Simulation summary

rVV10 gives Sn3PtS5Te3 (Cm) a unit-cell parameter a of 24.88 Å, a b lattice parameter of 3.868 Å and a c lattice constant of 6.699 Å.
DFT (r2SCAN) gives the Ru_Fe defect (next to 4 Co and 4 Fe) in CoFe₂Ge (F4̄3m) (substitution level 1/16) a unit-cell parameter a of 5.714 Å, an average bond length at the dopant site (8 nearest neighbors) of 2.510 Å and a change in cell volume per atom of 1.339 %.
DFT (PBEsol) gives a (001) slab of MgNaO₂Rb (~9 Å thick, indexed on the ordered crystal's axes) a unit-cell parameter a of 6.070 Å, a b lattice parameter of 6.070 Å, an average nearest-neighbour interatomic distance of 2.164 Å and a thickness t measured between outermost atomic centres of 8.108 Å.
DFT (r2SCAN) predicts that Ba4SrSn3O12 (Im-3m) has a unit-cell parameter a of 8.545 Å.
DFT (r2SCAN) predicts that the Li_Hf defect in dihafnium silicide (I4/mcm) (substitution level 1/16) has a unit-cell parameter a of 6.544 Å, a c lattice constant of 5.178 Å, an average bond length at the dopant site (15 nearest neighbors) of 3.171 Å and a change in cell volume per atom of -0.273 %.
DFT (r2SCAN) predicts that the I_S defect in K₂Na₂SSe (P4mm) (substitution level 1/4) has a unit-cell parameter a of 4.769 Å, a c lattice constant of 7.804 Å, an average bond length at the dopant site (4 nearest neighbors) of 3.227 Å and a change in cell volume per atom of 8.376 %.
DFT (r2SCAN) gives RhSnZn (F4̄3m) a unit-cell parameter a of 6.077 Å, a density of 8.496 g cm⁻³, an average nearest-neighbour interatomic distance of 2.631 Å and a minimum interatomic distance of 2.631 Å.
rVV10 gives the In_Sn defect in F₂H₂Sn (P2₁) (substitution level 1/6) a unit-cell parameter a of 5.250 Å, a b lattice parameter of 5.218 Å, a c lattice constant of 5.674 Å, an average bond length at the dopant site (4 nearest neighbors) of 2.196 Å and a change in cell volume per atom of -1.101 %.
DFT (r2SCAN) predicts that the Li_Ca defect in CaCu₂O₃ (Pmmn) (substitution level 1/8) has a unit-cell parameter a of 4.015 Å, a b lattice parameter of 10.09 Å, a c lattice constant of 3.517 Å, an average bond length at the dopant site (6 nearest neighbors) of 2.271 Å and a change in cell volume per atom of -2.342 %.
DFT (PBEsol) predicts that Cl₂Cs₂F₄Se (I4/m) has a unit-cell parameter a of 7.239 Å, a c lattice constant of 9.765 Å, a density of 3.191 g cm⁻³, an average nearest-neighbour interatomic distance of 2.280 Å and a minimum interatomic distance of 1.930 Å.
DFT (r2SCAN) predicts that the Cs_Ba defect in BaCrS₂ (P4/nmm) (substitution level 1/8) has a unit-cell parameter a of 4.619 Å, a c lattice constant of 9.203 Å, an average bond length at the dopant site (14 nearest neighbors) of 3.640 Å and a change in cell volume per atom of 1.133 %.
DFT (r2SCAN) predicts that the Cl_S defect in AuLaS₂ (Pnnm) (substitution level 1/16) has a unit-cell parameter a of 6.120 Å, a b lattice parameter of 7.512 Å, a c lattice constant of 4.461 Å, a mean shortest interatomic distance from the doping site of 2.372 Å and a change in cell volume per atom of -0.415 %.
DFT (r2SCAN) gives MoTaVW (Cmmm) a unit-cell parameter a of 6.298 Å, a b lattice parameter of 12.59 Å, a c lattice constant of 3.157 Å, a density of 13.57 g cm⁻³, an average nearest-neighbour interatomic distance of 2.701 Å and a mean bond length at the V site for 8-fold coordination of 2.707 Å.
DFT (r2SCAN) predicts that the Na_K defect in CrF₆K₂Li (Fm3̄m) (substitution level 1/8) has a unit-cell parameter a of 7.894 Å, an average bond length at the dopant site (12 nearest neighbors) of 2.748 Å and a change in cell volume per atom of -1.216 %.
DFT (r2SCAN) gives Tl substituting for In (site 2 of 3) in Pt3In2 (P63/mmc) (1 in 16) a unit-cell parameter a of 5.613 Å, a c lattice constant of 13.87 Å, an average bond length at the dopant site (6 nearest neighbors) of 2.784 Å and a change in cell volume per atom of 0.351 %.
DFT (r2SCAN) gives Fe₅Pt₃ (Cmmm) a unit-cell parameter a of 7.379 Å, a b lattice parameter of 7.626 Å and a c lattice constant of 3.858 Å.
DFT (r2SCAN) predicts that C substituting for As (site 3 of 4) in InGa2As3 (Pmm2) (16.7% C) has a unit-cell parameter a of 3.865 Å, a b lattice parameter of 12.10 Å, a c lattice constant of 5.716 Å, an average bond length at the dopant site (4 nearest neighbors) of 2.091 Å and a change in cell volume per atom of -9.450 %.
DFT (r2SCAN) predicts that the Cs_Ba defect in cubic perovskite BaMoO₃ (substitution level 1/8) has a unit-cell parameter a of 4.039 Å, an average bond length at the dopant site (12 nearest neighbors) of 2.914 Å and a change in cell volume per atom of 0.105 %.
DFT (r2SCAN) gives parkerite-type Bi₂Ni₃Se₂ a unit-cell parameter a of 11.23 Å, a b lattice parameter of 8.195 Å and a c lattice constant of 8.096 Å.
DFT (r2SCAN) predicts that LiFeCl4 (I-4) has a unit-cell parameter a of 5.529 Å and a c lattice constant of 10.36 Å.
DFT (r2SCAN) predicts that strontium oxyorthosilicate (P4/ncc) has a unit-cell parameter a of 6.957 Å and a c lattice constant of 10.79 Å. In experiments on it, a = 6.952, c = 10.76 Å (diffraction).
r2SCAN+D3(BJ) gives WReS4 (Cm) a unit-cell parameter a of 12.44 Å, a b lattice parameter of 3.163 Å, a c lattice constant of 5.501 Å, a density of 7.733 g cm⁻³, an average nearest-neighbour interatomic distance of 2.385 Å and a conventional unit-cell parameter β of 98.60 deg.
DFT (r2SCAN) gives LaCuGa (P31m) a unit-cell parameter a of 7.181 Å and a c lattice constant of 4.187 Å.
r2SCAN+rVV10 gives MnC6N6H8O2 (C2/m) a unit-cell parameter a of 12.06 Å, a b lattice parameter of 7.484 Å and a c lattice constant of 6.429 Å.
DFT (r2SCAN) gives the Sc_Ta defect in MoPdTa₂ (P4/mmm) (substitution level 1/16) a unit-cell parameter a of 3.259 Å, a c lattice constant of 6.277 Å, an average bond length at the dopant site (14 nearest neighbors) of 3.004 Å and a change in cell volume per atom of 0.455 %.
DFT (r2SCAN) predicts that Pd3Ag2Sn (P2/m) has a unit-cell parameter a of 4.719 Å, a b lattice parameter of 5.997 Å and a c lattice constant of 7.147 Å.
DFT (r2SCAN) predicts that Cu₂HgS₂Se₂Sn (C2) has a unit-cell parameter a of 12.55 Å, a b lattice parameter of 5.716 Å and a c lattice constant of 5.731 Å.
DFT (PBEsol) gives the I_Te defect in Ni₂TeY₅ (Fmmm) (substitution level 1/4) a unit-cell parameter a of 10.73 Å, a b lattice parameter of 10.74 Å, a c lattice constant of 13.14 Å, an average bond length at the dopant site (10 nearest neighbors) of 3.280 Å and a change in cell volume per atom of 0.526 %.
DFT (r2SCAN) predicts that NbMo11Al4 (I-42m) has a unit-cell parameter a of 7.022 Å and a c lattice constant of 9.924 Å.
DFT (r2SCAN) gives SnTiV₂ (P4₂/mmc) a unit-cell parameter a of 5.082 Å and a c lattice constant of 4.922 Å.
DFT (PBEsol) predicts that Zr substituting for V in GdVO4 (I41/amd) (16.7% Zr) has a unit-cell parameter a of 7.202 Å, a c lattice constant of 6.401 Å, an average bond length at the dopant site (4 nearest neighbors) of 1.931 Å and a change in cell volume per atom of 2.145 %.
DFT (r2SCAN) predicts that vanadium at the Sc position (site 1 of 2) in Sc₃Te₄ (Cmmm) (substitution level 1/12) has a unit-cell parameter a of 8.371 Å, a b lattice parameter of 11.53 Å, a c lattice constant of 4.126 Å, an average bond length at the dopant site (6 nearest neighbors) of 2.874 Å and a change in cell volume per atom of -0.411 %.